Experimentally, EuPd2Si2 (I4/mmm) has a highest zone-centre phonon of 339 cm⁻¹ (tetragonal ThCr2Si2-type, single crystal, 300 K, Raman scattering).
Task: estimate the HSEsol result for EuPd2Si2 (space group I4/mmm) (remark: without LO-TO splitting).
Answer: top optical phonon 353 cm⁻¹

Experimentally, AlSb (F-43m) has a highest zone-centre phonon of 319 cm⁻¹ (infrared reststrahlen reflectivity).
Task: estimate the r²SCAN0 result for AlSb (remark: without LO-TO splitting).
Answer: top optical phonon 324 cm⁻¹

In the lab, NiFe2O4 (alloy, Fd-3m) shows a highest zone-centre phonon of 705 cm⁻¹ (295 K, polarized Raman).
Q: What does BEEF-vdW give for inverse spinel NiFe2O4 (space group Imma, #74) (remark: without LO-TO splitting)?
A: The top optical phonon is 592 cm⁻¹.

In the lab, KMgF3 (Pm-3m) shows a highest zone-centre phonon of 457 cm⁻¹ (at room temperature, by far-infrared reflectivity, on a single crystal).
Q: What does r²SCAN+D3 give for perovskite KMgF3 (space group Pm-3m, #221) (remark: without LO-TO splitting)?
A: The top optical phonon is 490 cm⁻¹.

In the lab, Cs2AgBiBr6 (Fm-3m) shows a highest zone-centre phonon of 177.3 cm⁻¹ (single crystal, multi-wavelength Raman spectroscopy).
Q: What does PET-MAD, harmonic, on a structure that the potential relaxed and DFT didn't give for Cs2AgBiBr6 (space group Fm-3m, #225) (remark: without LO-TO splitting)?
A: The top optical phonon is 174 cm⁻¹.

Q: What does vdW-DF3-opt2 give for 1T-TiSe2 (space group P-3m1, #164) (remark: without LO-TO splitting)?
A: The top optical phonon is 298 cm⁻¹.

Task: estimate the optB86b-vdW result for tetragonal BiOCl (remark: without LO-TO splitting).
Answer: top optical phonon 466 cm⁻¹

When CdF2 (Fm-3m) is measured, the highest zone-centre phonon is 315 cm⁻¹ (300 K, Raman scattering).
Task: estimate the SCAN result for fluorite CdF2 (remark: without LO-TO splitting).
Answer: top optical phonon 304 cm⁻¹